Computed values

Formula	Space group	Case	Functional	Remark	Result	measured
Ge1 Hf1 O4	I4₁/amd	-	HSE06 hybrid DFT	-	lattice parameter along the a axis 6.678 angstrom; cell parameter along the c axis 6.247 angstrom; crystal density 7.513 g/cm³; mean nearest-neighbor separation 1.802 angstrom; min. internuclear distance 1.739 angstrom	-
wurtzite-stannite Cu₂HgSiS₄	-	bismuth substitutional on mercury, 1 in 4	r2SCAN meta-GGA	-	lattice parameter along the a axis 7.841 angstrom; b lattice parameter 6.365 angstrom; cell parameter along the c axis 6.269 angstrom; doped-site bond distance d_avg, averaged over the 4 nearest neighbours 2.794 angstrom; relative change in mean atomic volume 1.767 %	-
Au1 Pd3	I4/mmm	-	r2SCAN meta-GGA	-	lattice parameter along the a axis 3.956 angstrom; cell parameter along the c axis 7.951 angstrom; crystal density 13.78 g/cm³; mean nearest-neighbor separation 2.797 angstrom; min. internuclear distance 2.797 angstrom	-
In2Ga3Sb5	F222	Se substituting for Sb (next to 4 In and 2 Sb), 1 in 15	r2SCAN meta-GGA	-	lattice parameter along the a axis 3.218 angstrom; b lattice parameter 7.847 angstrom; cell parameter along the c axis 39.69 angstrom; doped-site bond distance d_avg, averaged over the 6 nearest neighbours 3.056 angstrom; relative change in mean atomic volume -0.266 %	-
Na2Ge3P3	P-1	Ca substituting for Na (12-fold site), 1 in 8	r2SCAN meta-GGA	-	lattice parameter along the a axis 3.625 angstrom; b lattice parameter 8.903 angstrom; cell parameter along the c axis 11.41 angstrom; doped-site bond distance d_avg, averaged over the 12 nearest neighbours 3.352 angstrom; relative change in mean atomic volume -0.335 %	-
Bi2 I2 S1 Te1	Pm	-	HSE06+D3	-	lattice parameter along the a axis 6.978 angstrom; b lattice parameter 4.259 angstrom; cell parameter along the c axis 7.576 angstrom; crystal density 6.132 g/cm³; mean nearest-neighbor separation 2.921 angstrom; angle between the a and c axes of the conventional cell 90.89 deg	-
Se2 Y3	R3̄c	-	r2SCAN meta-GGA	-	lattice parameter along the a axis 6.917 angstrom; cell parameter along the c axis 19.79 angstrom; crystal density 5.161 g/cm³; mean nearest-neighbor separation 2.801 angstrom; min. internuclear distance 2.801 angstrom	-
Ba1 Mg2 O3	Immm	bromine substitutional on oxygen (6-fold site), 3.7% Br	r2SCAN meta-GGA	-	lattice parameter along the a axis 3.611 angstrom; b lattice parameter 4.210 angstrom; cell parameter along the c axis 10.81 angstrom; doped-site bond distance d_avg, averaged over the 2 nearest neighbours 2.428 angstrom; relative change in mean atomic volume 3.526 %	-
rock-salt YN	Fm-3m	F substituting for N, 1 in 16	r2SCAN meta-GGA	-	lattice parameter along the a axis 4.894 angstrom; doped-site bond distance d_avg, averaged over the 6 nearest neighbours 2.559 angstrom; relative change in mean atomic volume -0.099 %	-
C1 N3 Nb3 W1	P3m1	-	r2SCAN meta-GGA	-	lattice parameter along the a axis 2.943 angstrom; cell parameter along the c axis 11.49 angstrom; crystal density 9.950 g/cm³; mean nearest-neighbor separation 2.204 angstrom; min. internuclear distance 2.160 angstrom	-
Ba4 Se1 Te3	Pmmm	phosphorus substitutional on tellurium (site 2 of 2), 1 in 12	r2SCAN meta-GGA	doubtful: the run may have ended in a false, metastable or unconverged electronic or spin state	lattice parameter along the a axis 4.890 angstrom; b lattice parameter 6.942 angstrom; cell parameter along the c axis 9.829 angstrom; doped-site bond distance d_avg, averaged over the 6 nearest neighbours 3.367 angstrom; relative change in mean atomic volume -1.231 %	-
Al1 Fe1 Ge1	I4mm	-	r2SCAN meta-GGA	-	lattice parameter along the a axis 3.155 angstrom; cell parameter along the c axis 7.825 angstrom	-
famatinite Cu3SbS4	I-42m	Zn substituting for Cu (site 2 of 2), 1 in 12	r2SCAN meta-GGA	-	lattice parameter along the a axis 5.406 angstrom; cell parameter along the c axis 10.75 angstrom; doped-site bond distance d_avg, averaged over the 4 nearest neighbours 2.345 angstrom; relative change in mean atomic volume 1.394 %	-
Ga4 Ge1 Se7	Pc	-	r2SCAN meta-GGA	-	lattice parameter along the a axis 7.568 angstrom; b lattice parameter 6.779 angstrom; cell parameter along the c axis 13.12 angstrom	-
Ca2 Ga4 Ge2 La1 Si2 Y1	C2/m	-	r2SCAN meta-GGA	doubtful	lattice parameter along the a axis 19.48 angstrom; average nearest-neighbor distance around Si (CN = 3) 2.430 angstrom	-
Hg10SSeTe8	P1	-	r2SCAN meta-GGA	-	lattice parameter along the a axis 4.587 angstrom; b lattice parameter 7.920 angstrom; cell parameter along the c axis 18.86 angstrom	-
epsilon-GaSe	-	-	r²SCAN+rVV10	-	lattice parameter along the a axis 3.758 angstrom; cell parameter along the c axis 16.05 angstrom	a = 3.755 Å
K5 Li1 Sb2	R3̄m	magnesium substitutional on lithium, 1 in 4	r2SCAN meta-GGA	-	lattice parameter along the a axis 6.029 angstrom; cell parameter along the c axis 29.39 angstrom; doped-site bond distance d_avg, averaged over the 2 nearest neighbours 2.701 angstrom; relative change in mean atomic volume 1.818 %	-
Co1 Ni1 P4 W2	P3̄m1	-	r2SCAN meta-GGA	-	lattice parameter along the a axis 3.310 angstrom; cell parameter along the c axis 11.15 angstrom; crystal density 9.558 g/cm³; mean nearest-neighbor separation 2.318 angstrom; min. internuclear distance 2.248 angstrom	-
Ba2 Sr2 Zn1	I4/mmm	-	r2SCAN meta-GGA	-	lattice parameter along the a axis 4.195 angstrom; cell parameter along the c axis 27.77 angstrom; crystal density 3.502 g/cm³; mean nearest-neighbor separation 3.791 angstrom; min. internuclear distance 3.522 angstrom	-
Ge3 Si13	Pmm2	bismuth substitutional on germanium (site 3 of 3), 8.33% Bi	r2SCAN meta-GGA	-	lattice parameter along the a axis 3.896 angstrom; b lattice parameter 7.793 angstrom; cell parameter along the c axis 10.94 angstrom; doped-site bond distance d_avg, averaged over the 4 nearest neighbours 2.635 angstrom; relative change in mean atomic volume 0.856 %	-
S7 Se4 Sn2 Te1 W4	P1	middle pair	r²SCAN+rVV10	-	lattice parameter along the a axis 9.227 angstrom; b lattice parameter 9.466 angstrom; cell parameter along the c axis 9.454 angstrom; minimum Te–Te separation 3.818 angstrom	-
H₆NC₂OCl	P2₁/m	phosphorus substitutional on carbon (next to 3 H), 1 in 8	HSE06+D3	-	lattice parameter along the a axis 5.855 angstrom; b lattice parameter 6.357 angstrom; cell parameter along the c axis 6.339 angstrom; doped-site bond distance d_avg, averaged over the 3 nearest neighbours 1.413 angstrom; relative change in mean atomic volume 4.130 %	-
Ni5 Pt1 Sn2	I4/mmm	indium substitutional on tin, 1 in 8	r2SCAN meta-GGA	-	lattice parameter along the a axis 5.368 angstrom; cell parameter along the c axis 7.378 angstrom; doped-site bond distance d_avg, averaged over the 12 nearest neighbours 2.669 angstrom; relative change in mean atomic volume 0.022 %	-
orthorhombic SiS₂	-	-	HSE06+D3	-	lattice parameter along the a axis 5.545 angstrom; b lattice parameter 10.15 angstrom; cell parameter along the c axis 5.531 angstrom	a = 5.564 Å (structure determination, on the paper's own axes)
Al1 Cu4 In3 O8	C2/m	-	r2SCAN meta-GGA	-	lattice parameter along the a axis 11.61 angstrom; b lattice parameter 3.181 angstrom; cell parameter along the c axis 11.16 angstrom	-
Hf4 N3 Si1	P6₃/mmc	oxygen substitutional on nitrogen (site 1 of 2), 1 in 18	r2SCAN meta-GGA	-	lattice parameter along the a axis 3.210 angstrom; cell parameter along the c axis 23.68 angstrom; doped-site bond distance d_avg, averaged over the 6 nearest neighbours 2.369 angstrom; relative change in mean atomic volume 0.260 %	-
Ir3Si	I4/mcm	Rh substituting for Ir (13-fold site), 16.7% Rh	r2SCAN meta-GGA	-	lattice parameter along the a axis 5.230 angstrom; cell parameter along the c axis 7.979 angstrom; doped-site bond distance d_avg, averaged over the 13 nearest neighbours 2.735 angstrom; relative change in mean atomic volume -0.545 %	-
Zr2TiGeO8	Cmmm	-	HSE06 hybrid DFT	-	lattice parameter along the a axis 6.551 angstrom; b lattice parameter 6.667 angstrom; cell parameter along the c axis 6.192 angstrom	-
zircon-type HfSiO₄	-	tungsten substitutional on silicon, 1 in 8	HSE06 hybrid DFT	-	lattice parameter along the a axis 6.610 angstrom; cell parameter along the c axis 6.061 angstrom; doped-site bond distance d_avg, averaged over the 4 nearest neighbours 1.866 angstrom; relative change in mean atomic volume 2.293 %	-
Ge1 O4 Sr2	P2₁/c	gallium substitutional on germanium, 1 in 4	HSE06 hybrid DFT	-	lattice parameter along the a axis 5.860 angstrom; b lattice parameter 7.260 angstrom; cell parameter along the c axis 11.19 angstrom; doped-site bond distance d_avg, averaged over the 4 nearest neighbours 1.847 angstrom; relative change in mean atomic volume 1.093 %	-
beta-WB	-	aluminum substitutional on boron, 1 in 14	r2SCAN meta-GGA	-	lattice parameter along the a axis 3.184 angstrom; b lattice parameter 8.521 angstrom; cell parameter along the c axis 3.148 angstrom; doped-site bond distance d_avg, averaged over the 2 nearest neighbours 2.094 angstrom; relative change in mean atomic volume 3.225 %	-